DFT results

We ran HSE06 on Ta₄FeCo in I422, tetragonal (+3% shear strain between [110] and [001]) and found that its D(E) averaged from about 0.2 eV below to about 0.2 eV above E_F is 0.652 states/eV per atom, its strain energy is 2.912 meV/atom and its shearing stress is 2.026 GPa.
When L12-ordered Ni₃Co is calculated with HISS, the D(E) averaged from about 0.2 eV below to about 0.2 eV above E_F is 0.382 states/eV per atom, the spin polarisation near the Fermi level is -48.90 % and the maximum local spin moment is 2.223 μB. When Ni3Co (alloy, Fm-3m) is measured, the ordered moment is 1.9 μB (for Co, neutron diffuse scattering).
When InSb in I4/m is calculated with TM, the D(E) averaged from about 0.2 eV below to about 0.2 eV above E_F is 0.492 states/eV per atom.
We ran BEEF-vdW on TiPt₂Se₅Te in Cm, monoclinic (at 3 GPa) and found that its D(E) averaged from about 0.2 eV below to about 0.2 eV above E_F is 0.207 states/eV per atom.
We ran HSE12 on Nb₂GaP in R-3m, rhombohedral and found that its D(E) averaged from about 0.2 eV below to about 0.2 eV above E_F is 0.446 states/eV per atom and its Fermi velocity averaged over the Fermi surface is 5.340 10⁵ m/s.
When HfCuGa₂ in P4/mmm, tetragonal is calculated with r²SCAN, the D(E) averaged from about 0.2 eV below to about 0.2 eV above E_F is 0.299 states/eV per atom, the Fermi velocity averaged over the Fermi surface is 7.163 10⁵ m/s, the intraband plasma frequency ω_p (isotropic average) is 5.380 eV, the basal-plane Drude plasma energy ħω_p is 5.125 eV, the bare c-axis plasma frequency ω_p,c is 5.857 eV and the product of resistivity and electron mean free path, averaged over directions is 14.25 10⁻¹⁶ Ω m².
We ran HSE06 on LaYPdCu in Amm2, orthorhombic and found that its D(E) averaged from about 0.2 eV below to about 0.2 eV above E_F is 0.614 states/eV per atom and its Fermi velocity averaged over the Fermi surface is 4.401 10⁵ m/s.
We ran PBEsol on Nb5Mo in Cmmm and found that its D(E) averaged from about 0.2 eV below to about 0.2 eV above E_F is 1.238 states/eV per atom.
When TaSi in Pnma, orthorhombic (-0.5% uniaxial strain along [001]) is calculated with LDA (VWN), the D(E) averaged from about 0.2 eV below to about 0.2 eV above E_F is 0.540 states/eV per atom.
When ZnCu6Si in P-6m2 is calculated with TM, the D(E) averaged from about 0.2 eV below to about 0.2 eV above E_F is 0.295 states/eV per atom.
When RuW₂C₂N in Amm2, orthorhombic is calculated with HISS, the D(E) averaged from about 0.2 eV below to about 0.2 eV above E_F is 0.203 states/eV per atom.
When Ti₂Mg in I4/mmm, tetragonal is calculated with PBEsol, the D(E) averaged from about 0.2 eV below to about 0.2 eV above E_F is 0.609 states/eV per atom and the Fermi velocity averaged over the Fermi surface is 2.631 10⁵ m/s.